Calculated properties

formula, symmetry, system, functional, result, experiment
NiRhAl2, P4/mmm, -, PBEsol, elastic tensor component C13 160.9 GPa; elastic tensor component C33 246.2 GPa; elastic tensor component C44 122.9 GPa; Voigt-Reuss-Hill Poisson ratio ν_VRH 0.304; polycrystalline longitudinal sound velocity 6.521 km/s; transverse acoustic velocity vT in polycrystalline form 3.460 km/s, -
tetragonal W2RuCu, "I4/mmm, no. 139", -, PBEsol, elastic tensor component C13 224.5 GPa; elastic tensor component C33 412.1 GPa; elastic tensor component C44 150.3 GPa; direction-averaged Drude plasma frequency 5.149 eV; intraband plasma energy for polarisation parallel to the basal plane 5.717 eV; ωp ∥ c 3.763 eV, -
D022 NbNi3, -, -, PBEsol, elastic tensor component C13 178.5 GPa; elastic tensor component C33 338.1 GPa; elastic tensor component C44 126.5 GPa; Voigt-Reuss-Hill Poisson ratio ν_VRH 0.314; polycrystalline longitudinal sound velocity 6.236 km/s; transverse acoustic velocity vT in polycrystalline form 3.245 km/s, -
tetragonal AlB2N2P, "I-4m2, no. 119", -, PBEsol, elastic tensor component C13 136.7 GPa; elastic tensor component C33 397.9 GPa; elastic tensor component C44 198.4 GPa; Voigt-Reuss-Hill Poisson ratio ν_VRH 0.195; calculated Vickers hardness (empirical relation) 25.03 GPa; polycrystalline longitudinal sound velocity 11.70 km/s, -
NaCu2, P6/mmm, -, r2SCAN, elastic tensor component C13 28.19 GPa; elastic tensor component C33 21.50 GPa; elastic tensor component C44 21.27 GPa; direction-averaged Drude plasma frequency 6.436 eV; intraband plasma energy for polarisation parallel to the basal plane 7.166 eV; ωp ∥ c 4.645 eV, -
AlB2-type MgB2, "P6/mmm, no. 191", -, PBEsol, elastic tensor component C13 43.04 GPa; elastic tensor component C33 258.0 GPa; direction-averaged Drude plasma frequency 7.131 eV; intraband plasma energy for polarisation parallel to the basal plane 7.244 eV; ωp ∥ c 6.902 eV; ⟨ρλ⟩ (orientational average) 8.940 10⁻¹⁶ Ω m², "plasma energy 6.3 eV (roughly, along c, from the spectral weight below 1.7 eV, at room temperature, by ellipsometry and reflectivity, on a single crystal), plasma energy 6.3 eV (in the basal plane, 295 K, ellipsometry and reflectivity)"
GaB2N2P, I-4m2, +3.6% biaxial strain in the (001) plane, PBEsol, elastic tensor component C13 115.6 GPa; elastic tensor component C33 340.3 GPa; elastic tensor component C44 141.1 GPa; strain energy Es 28.34 meV per atom; half-trace of the in-plane stress tensor (compression negative) 12.67 GPa; Voigt-Reuss-Hill Poisson ratio ν_VRH 0.194, -
trigonal NbMo2, "P-3m1, no. 164", -, PBEsol, elastic tensor component C13 193.9 GPa; elastic tensor component C33 339.3 GPa; elastic tensor component C44 124.6 GPa; direction-averaged Drude plasma frequency 8.147 eV; intraband plasma energy for polarisation parallel to the basal plane 8.088 eV; ωp ∥ c 8.265 eV, -